First-principles data

CAM-B3LYP gives Fr2TeCl6 [Fm-3m] (ε_biax = +0.8% in the (110) plane) an E_onset (α = 10 μm⁻¹) of 6.345 eV, a power reflection coefficient at 589 nm of 7.586 %, a RI at 589 nm of 1.760, an imaginary refractive index (589 nm) of 0.000, a RI at 193 nm of 2.701 and an imaginary refractive index (193 nm) of 0.291.
optB88-vdW gives Rh3Pb2S2 [R-3m] (-1.6% biaxial strain in the (0001) plane) an average volume per atom of 19.6 Å^3/atom.
r2SCAN predicts that ordered Ga0.5Al0.5Bi [Pmm2] has a maximum distance from Ga to its first-shell neighbors of 2.754 Å.
WC predicts that Ba3InO [Pm-3m] has a Voigt-Reuss-Hill Poisson ratio ν_VRH of 0.298, a polycrystalline longitudinal elastic wave velocity v_l of 3.332 km/s, a transverse acoustic velocity v_T in polycrystalline form of 1.788 km/s and a Debye temperature (elastic) of 187.4 K.
mBEEF gives monoclinic double perovskite Sr2CrSbO6 [C2/m] (all spins aligned parallel) a largest on-site spin moment of 2.854 μB. Experimentally, Sr2CrSbO6 (P-1) has an ordered moment of 2.368 μB (for Cr, 2 K, neutron powder diffraction).
PET-MAD-S 1.6 (machine-learned potential) predicts that ScInSi2O7 [Imma] (ε_biax = -1% in the (001) plane) has an average volume per atom of 9.2 Å^3/atom.
rVV10 predicts that Hf2NbS5Te [P3m1] has a D(E) averaged from about 0.2 eV below to about 0.2 eV above E_F of 0.409 states/eV per atom, a Voigt–Reuss–Hill shear modulus of 23.21 GPa, an aggregate Young's modulus Y (VRH) of 57.92 GPa, an elastic stiffness coefficient c11 of 111.7 GPa, an elastic stiffness coefficient c12 of 24.31 GPa and an elastic stiffness coefficient c13 of 14.40 GPa.
r2SCAN gives HgMnSeTe [P3m1] a crystallographic density D_x of 6.238 g/cc, a mean distance to the closest neighbouring atom of 2.689 Å, a lattice parameter along the a axis of 4.435 Å, a c lattice constant of 14.45 Å and an average distance from the Mn site to its 4 nearest neighbors of 2.702 Å.
r2SCAN+rVV10 predicts that H2Ca2O3 [P-3m1] (+1.6% uniaxial deformation along [11-20]) (remark: doubtful) has a directional harmonic mean hole mass ⟨1/m_h*⟩⁻¹ of 1.522 m0.
MACE-MPA-0 (machine-learned potential) gives Zr2Mn [I4/mmm] a bulk modulus of 96 GPa.
rVV10 predicts that InSbS2 [R3m] has a formation enthalpy of -0.40 eV/atom.
PET-OMat-S (machine-learned potential) gives CsSrBi [P4/nmm] a formation enthalpy of -0.70 eV/atom.
PBEsol predicts that CrRhPd6 [P4/mmm] (remark: doubtful) has a D(E) averaged from about 0.4 eV below to about 0.4 eV above E_F of 1.459 states/eV per atom, a Voigt–Reuss–Hill shear modulus of 77.66 GPa, an aggregate Young's modulus Y (VRH) of 206.9 GPa, an elastic stiffness coefficient c11 of 345.7 GPa, an elastic stiffness coefficient c12 of 105.0 GPa and an elastic stiffness coefficient c13 of 171.8 GPa.
HSE06+D3 predicts that C22H14 [P-1] (at 1 GPa) has a lattice parameter along the a axis of 6.069 Å, a b of 7.512 Å, a c lattice constant of 14.20 Å, a crystallographic density D_x of 1.471 g/cc, a mean distance to the closest neighbouring atom of 1.150 Å and a minimum first-shell coordination distance d_min of C of 1.082 Å. In the lab, C22H14 (P-1) shows a = 6.239, b = 7.636, c = 14.33 Å (single crystal, 90 K, single-crystal XRD, on the paper's own axes).
SOGGA11 predicts that Al4P3Bi [I-42m] has an effective mass of electrons of 0.21 m0.
SCAN gives MoCo2Al3 [P4/mmm] a D(E) averaged from about 0.2 eV below to about 0.2 eV above E_F of 0.565 states/eV per atom.
rMS-RPBEl gives Co7Ga [I4/mmm] a total magnetic moment per atom of 1.43 Bohr magnetons per atom.
r2SCAN-L predicts that SnZrS3Te [P3m1] (remark: doubtful: it includes the strain energy of another functional's geometry) has a formation enthalpy of -0.97 eV/atom.
r2SCAN gives Ag2Zn5Al [Pbam] an average volume per atom of 15.1 Å^3/atom.
HSE06 gives Ba2LuBiO6 [R-3] a formation enthalpy of -2.51 eV/atom.
LDA predicts that ordered In2.5Ga0.5Te4 [I-4] (at 1 GPa) has a theoretical bandgap energy of 0.00 eV.
RPA@r2SCAN predicts that Ta4SiC2P [P-6m2] has a formation enthalpy of -0.72 eV/atom.
r2SCAN predicts that Ni4InSn2Sb [Pmm2] has a D(E) averaged from about 0.2 eV below to about 0.2 eV above E_F of 0.499 states/eV per atom, a Voigt–Reuss–Hill shear modulus of 44.71 GPa, an aggregate Young's modulus Y (VRH) of 119.4 GPa, a Voigt-Reuss-Hill Poisson ratio ν_VRH of 0.335, a polycrystalline longitudinal elastic wave velocity v_l of 4.457 km/s and a transverse acoustic velocity v_T in polycrystalline form of 2.220 km/s.
r2SCAN gives SnNi3 [I4/mmm] an average volume per atom of 12.6 Å^3/atom. In the lab, SnNi3 (Fm-3m) shows a volume of 13.37 Å³/atom (diffraction).